{"formula": "AgBS2", "sg": "C2/m", "case": "on the lattice of AgBSe2", "xc": "PET-MAD-S 1.6 (machine-learned potential)", "lowest optical phonon at the zone centre (negative if imaginary) [cm⁻¹]": 62.29}
{"formula": "tetragonal Ni2SrB2N", "sg": "I4/mmm, tetragonal", "xc": "SevenNet-0 (machine-learned potential)", "volume [Å³ per atom]": 11.5}
{"formula": "rhombohedral KH", "sg": "R3m, rhombohedral", "expt.": "KH (Fm-3m): volume = 23.15 Å³/atom (diffraction)", "xc": "TPSS", "volume [Å³ per atom]": 22.9}
{"formula": "orthorhombic HfSi3C4", "sg": "Amm2, orthorhombic", "xc": "PBEsol on HSE06 bands + spin-orbit coupling", "electron mobility at 300 K (mean over directions) [cm²/(V s)]": 715.3, "hole mobility at 300 K (mean over directions) [cm²/(V s)]": 62.33}
{"formula": "NiCuAl", "sg": "Cmcm", "xc": "optB88-vdW", "theoretical band gap [eV]": 0.00}
{"formula": "WMoC2", "sg": "Amm2", "xc": "AM05", "remark": "doubtful: it includes the strain energy of another functional's geometry", "formation energy [eV per atom]": -0.21}
{"formula": "trigonal Hg6SSe5", "sg": "P3m1, trigonal", "xc": "DFT-HSE06", "theoretical band gap [eV]": 0.00}
{"formula": "monoclinic SnZnCu2Se3Te", "sg": "Cm, monoclinic", "case": "(001) biaxial strain, ε = -2.4%", "xc": "DFT (LDA)", "density of states within about 0.2 eV of the Fermi level [states/eV per atom]": 0.100}
{"formula": "monoclinic Al3InP3As", "sg": "Pm, monoclinic", "xc": "DFT-r2SCAN", "formation energy [eV per atom]": -0.62}
{"formula": "rhombohedral AgRbF2", "sg": "R-3m, rhombohedral", "xc": "DFT-r2SCAN", "remark": "doubtful", "hole mass (harmonic mean over directions) [m_e]": 4.383}
{"formula": "cubic GaCoZnSc", "sg": "F-43m, cubic", "xc": "DFT-PBEsol", "resistivity at 300 K [μΩ cm]": 45.0}
{"formula": "tetragonal Zn2Hg2CdS5", "sg": "I-4m2, tetragonal", "xc": "DFT-PBEsol", "elastic Debye temperature [K]": 226.3}